We ran PBE0 on a neutral manganese-on-bromine antisite in MnK4Br6 in R-3c (44-atom simulation cell) (remark: doubtful) and found that its calculated max. energy gap near EF is 2.051 eV.

We ran r2SCAN on the (010) surface plane of Zr6C2O in Pnnm (8.5-Å-thick slab) and found that its surface energy γ is 2.28 J m⁻².

Experimentally, Al2SiO5 (Pnma) has a band gap of 9.1 eV (single crystal, XPS valence edge plus core-level electron energy loss onset). We ran r2SCAN+rVV10 on sillimanite (Al2SiO5) in Pnma and found that its calculated max. energy gap near EF is 5.924 eV and its calculated energy separation between the highest filled and lowest empty states is 5.924 eV.

When the (100) surface plane of Rh4Ir5 in I4/mmm (8.1-Å-thick slab) is calculated with PBEsol (remark: doubtful), the average DOS within approximately ±0.2 eV of the Fermi level is 1.347 states/eV per atom.

We ran PET-OMAD-S (machine-learned potential) on the (100) surface of VCoGe in Pnma (11.9 Å film) and found that its surface energy γ is 2.34 J m⁻².

When a neutral Ir vacancy (site 4 of 4) in W2Ir9Pt in P4/mmm (48-atom cell) is calculated with r2SCAN, the mean outward NN displacement Δr around the defect is -0.031 angstrom and the largest displacement of a host atom is 0.116 angstrom.

We ran HSE06 on a neutral gold vacancy defect in Zn3Cu3Au2 in Pmmm (relative to the pure elements, supercell of 32 atoms) (remark: doubtful: it includes the strain energy of another functional's geometry) and found that its ΔEf is 1.05 eV.

We ran LDA on the (110) surface plane of Ni4Pt in I4/m (4.0-Å-thick slab) (remark: doubtful: it includes the strain energy of another functional's geometry) and found that its surface energy γ is 2.82 J m⁻².

When a neutral iron vacancy defect in Pd9FeMg2 in P4/mmm (relative to the pure elements, supercell of 48 atoms) is calculated with BEEF-vdW (remark: doubtful: it includes the strain energy of another functional's geometry), the ΔEf is 1.34 eV.

We ran SG4 on a neutral tin-on-silicon antisite (site 2 of 4) in ordered Sn0.25Si0.25Ge0.5 in Cm (relative to the pure elements, supercell of 32 atoms) (remark: doubtful: it includes the strain energy of another functional's geometry) and found that its ΔEf is 0.01 eV.

When SrCd2N2 in P-3m1 is calculated with PBEsol, the volume per atom is 16.3 A^3/atom.

When a neutral cobalt vacancy defect in AlCo2Ta2Sb in I-42d (24-atom simulation cell) is calculated with r2SCAN+rVV10, the calculated max. energy gap near EF is 0.500 eV and the calculated energy separation between the highest filled and lowest empty states is 0.000 eV.

We ran HSE06 on a neutral magnesium-on-copper antisite in stannite SnCu2MgSe4 (32-atom simulation cell) (remark: doubtful) and found that its calculated max. energy gap near EF is 0.858 eV.

When RuIrO4 in P21/c is calculated with r2SCAN, the average distance between Ru and its 6 nearest neighbours is 1.985 angstrom and the average distance between Ir and its 6 nearest neighbours is 2.004 angstrom.

We ran HSE06 on La2YScO6 in P-6m2 and found that its calculated electronic band gap is 3.03 eV.

When Li2PtBr6 in P-31m is calculated with r2SCAN+D3(BJ), the E_form is -1.18 eV per atom.